Simulation summary

| formula | symmetry | system | theory | remark | result | observed |
|---|---|---|---|---|---|---|
| wurtzite-derived Mg<sub>2</sub>PN<sub>3</sub> | - | T = 600 K | DFT (r2SCAN) | - | κ<sub>L</sub>,a 9.9 W/(m·K); LTC along the b-axis 12 W/(m·K); κ<sub>L</sub>,c 14 W/(m·K) | - |
| Cs<sub>5</sub>As<sub>2</sub>Br<sub>12</sub> | R-3m, rhombohedral | T = 300 K | r²SCAN+rVV10 | metallic, and in good metals electrons carry most of the heat; the lattice part leaves out scattering by electrons, so may be too high | lattice thermal conductivity 0.31 W/(m·K); κ<sub>L</sub> (isotopically pure) 0.32 W/(m·K); lattice thermal conductivity κ<sub>L</sub> for 100 nm grains 0.28 W/(m·K); lattice heat diffusivity 0.30 mm²/s; ρc_v 1.05 MJ/(m³ K); heat-capacity-weighted mean anharmonic linewidth relative to frequency (%) 7.1 | - |
| stannite SnCoCu<sub>2</sub>Se<sub>4</sub> | - | T = 300 K | DFT (r2SCAN) | - | κ<sub>L</sub>,a 7.8 W/(m·K); LTC along the b-axis 7.8 W/(m·K); κ<sub>L</sub>,c 6.8 W/(m·K) | thermal conductivity = 1.6 W/(m K) (polycrystal, 97% dense, 298 K, laser flash with Dulong-Petit heat capacity) |
| Ca5MnS6 | C2/m | at 300 K | DFT (r2SCAN) | - | κ<sub>L</sub>,a 3.7 W/(m·K); LTC along the b-axis 3.4 W/(m·K); κ<sub>L</sub>,c 3.7 W/(m·K) | - |
| AlCd<sub>2</sub>AgO<sub>4</sub> | I-42m, tetragonal | T = 300 K | DFT (r2SCAN) | - | κ<sub>L</sub>,a 1.2 W/(m·K); LTC along the b-axis 1.2 W/(m·K); κ<sub>L</sub>,c 1.1 W/(m·K) | - |
| Cu3Zn(OH)6Cl2 | R-3m | at 300 K | DFT (r2SCAN) | - | κ<sub>L</sub>,a 4.9 W/(m·K); LTC along the b-axis 4.9 W/(m·K); κ<sub>L</sub>,c 7.0 W/(m·K) | - |
| half-Heusler YPdBi | F-43m | at 600 K | DFT (r2SCAN) | - | lattice thermal conductivity 2.9 W/(m·K); κ<sub>L</sub> (isotopically pure) 2.9 W/(m·K); lattice thermal conductivity κ<sub>L</sub> for 100 nm grains 2.0 W/(m·K); lattice heat diffusivity 1.7 mm²/s; ρc_v 1.65 MJ/(m³ K); heat-capacity-weighted mean anharmonic linewidth relative to frequency (%) 1.9 | - |
| ZrInAgS<sub>4</sub> | Imma, orthorhombic | T = 300 K | DFT (r2SCAN) | - | κ<sub>L</sub>,a 1.6 W/(m·K); LTC along the b-axis 1.1 W/(m·K); κ<sub>L</sub>,c 1.2 W/(m·K) | - |
| SnCa<sub>3</sub>H<sub>2</sub> | Cmcm, orthorhombic | T = 600 K | DFT (r2SCAN) | - | lattice thermal conductivity 1.3 W/(m·K); κ<sub>L</sub> (isotopically pure) 1.3 W/(m·K); lattice thermal conductivity κ<sub>L</sub> for 100 nm grains 1.1 W/(m·K); lattice heat diffusivity 0.77 mm²/s; ρc_v 1.65 MJ/(m³ K); heat-capacity-weighted mean anharmonic linewidth relative to frequency (%) 5.4 | - |
| perovskite SnCaO<sub>3</sub> | - | T = 300 K | DFT (r2SCAN) | - | κ<sub>L</sub>,a 6.5 W/(m·K); LTC along the b-axis 6.9 W/(m·K); κ<sub>L</sub>,c 6.8 W/(m·K) | thermal conductivity = 0.0302 W/(cm K) (ceramic, 317.9 K, sample density 5.08 g/cm3, water absorption 0.57%, longitudinal heat flow) |
| Zn<sub>2</sub>CdMgTe<sub>4</sub> | I-42m, tetragonal | T = 300 K | r²SCAN+rVV10 | - | κ<sub>L</sub>,a 6.5 W/(m·K); LTC along the b-axis 6.5 W/(m·K); κ<sub>L</sub>,c 5.8 W/(m·K) | - |
| CaSrS<sub>2</sub> | P4/nmm, tetragonal | T = 300 K | r²SCAN+rVV10 | - | lattice thermal conductivity 10 W/(m·K); κ<sub>L</sub> (isotopically pure) 10 W/(m·K); lattice thermal conductivity κ<sub>L</sub> for 100 nm grains 6.0 W/(m·K); lattice heat diffusivity 6.7 mm²/s; ρc_v 1.54 MJ/(m³ K); heat-capacity-weighted mean anharmonic linewidth relative to frequency (%) 1.0 | - |
| TaAgBa<sub>2</sub>O<sub>6</sub> | Fm-3m, cubic | T = 600 K | DFT (r2SCAN) | - | lattice thermal conductivity 2.4 W/(m·K); κ<sub>L</sub> (isotopically pure) 2.4 W/(m·K); lattice thermal conductivity κ<sub>L</sub> for 100 nm grains 2.1 W/(m·K); lattice heat diffusivity 0.85 mm²/s; ρc_v 2.78 MJ/(m³ K); heat-capacity-weighted mean anharmonic linewidth relative to frequency (%) 6.5 | - |
| CeSiO<sub>4</sub> | I4<sub>1</sub>/amd, tetragonal | T = 300 K | DFT (r2SCAN) | - | lattice thermal conductivity 11 W/(m·K); κ<sub>L</sub> (isotopically pure) 11 W/(m·K); lattice thermal conductivity κ<sub>L</sub> for 100 nm grains 7.3 W/(m·K); lattice heat diffusivity 4.8 mm²/s; ρc_v 2.31 MJ/(m³ K); heat-capacity-weighted mean anharmonic linewidth relative to frequency (%) 1.2 | - |
| Ti<sub>3</sub>O<sub>3</sub>N<sub>2</sub> | Cm, monoclinic | T = 300 K | DFT (r2SCAN) | - | lattice thermal conductivity 9.5 W/(m·K); κ<sub>L</sub> (isotopically pure) 9.6 W/(m·K); lattice thermal conductivity κ<sub>L</sub> for 100 nm grains 5.7 W/(m·K); lattice heat diffusivity 3.6 mm²/s; ρc_v 2.63 MJ/(m³ K); heat-capacity-weighted mean anharmonic linewidth relative to frequency (%) 2.8 | - |
| B19 RhMo | - | T = 600 K | DFT (r2SCAN) | metallic, and in good metals electrons carry most of the heat; the lattice part leaves out scattering by electrons, so may be too high | κ<sub>L</sub>,a 10 W/(m·K); LTC along the b-axis 15 W/(m·K); κ<sub>L</sub>,c 6.3 W/(m·K) | - |
| CuLaSe<sub>2</sub> | P2<sub>1</sub>/c, monoclinic | T = 300 K | DFT (r2SCAN) | - | κ<sub>L</sub>,a 1.2 W/(m·K); LTC along the b-axis 1.4 W/(m·K); κ<sub>L</sub>,c 1.2 W/(m·K) | - |
| BeCdTe<sub>2</sub> | Cm, monoclinic | T = 300 K | r²SCAN+rVV10 | - | κ<sub>L</sub>,a 4.8 W/(m·K); LTC along the b-axis 6.8 W/(m·K); κ<sub>L</sub>,c 5.9 W/(m·K) | - |
| GaZnCuSe<sub>3</sub> | Cm, monoclinic | T = 300 K | DFT (r2SCAN) | - | κ<sub>L</sub>,a 8.0 W/(m·K); LTC along the b-axis 8.7 W/(m·K); κ<sub>L</sub>,c 7.5 W/(m·K) | - |
| TiBa<sub>2</sub>OF<sub>6</sub> | Cc, monoclinic | T = 300 K | DFT (r2SCAN) | - | κ<sub>L</sub>,a 1.5 W/(m·K); LTC along the b-axis 1.2 W/(m·K); κ<sub>L</sub>,c 2.0 W/(m·K) | - |
| CrGe | P2<sub>1</sub>3, cubic | T = 600 K | DFT (r2SCAN) | metallic, and in good metals electrons carry most of the heat; the lattice part leaves out scattering by electrons, so may be too high | lattice thermal conductivity 1.9 W/(m·K); κ<sub>L</sub> (isotopically pure) 2.0 W/(m·K); lattice thermal conductivity κ<sub>L</sub> for 100 nm grains 1.6 W/(m·K); lattice heat diffusivity 0.70 mm²/s; ρc_v 2.78 MJ/(m³ K); heat-capacity-weighted mean anharmonic linewidth relative to frequency (%) 4.3 | - |
| TaAlBa<sub>2</sub>O<sub>6</sub> | Fm-3m, cubic | T = 300 K | DFT (r2SCAN) | - | lattice thermal conductivity 8.6 W/(m·K); κ<sub>L</sub> (isotopically pure) 8.6 W/(m·K); lattice thermal conductivity κ<sub>L</sub> for 100 nm grains 5.4 W/(m·K); lattice heat diffusivity 3.3 mm²/s; ρc_v 2.59 MJ/(m³ K); heat-capacity-weighted mean anharmonic linewidth relative to frequency (%) 1.8 | - |
| PtFeBiO<sub>6</sub> | P-31c, trigonal | T = 600 K | r²SCAN+U | - | lattice thermal conductivity 5.7 W/(m·K); κ<sub>L</sub> (isotopically pure) 5.7 W/(m·K); lattice thermal conductivity κ<sub>L</sub> for 100 nm grains 4.2 W/(m·K); lattice heat diffusivity 1.7 mm²/s; ρc_v 3.29 MJ/(m³ K); heat-capacity-weighted mean anharmonic linewidth relative to frequency (%) 2.6 | - |
| VCdNaO<sub>4</sub> | Cmcm, orthorhombic | T = 300 K | DFT (r2SCAN) | - | κ<sub>L</sub>,a 2.4 W/(m·K); LTC along the b-axis 2.1 W/(m·K); κ<sub>L</sub>,c 2.8 W/(m·K) | - |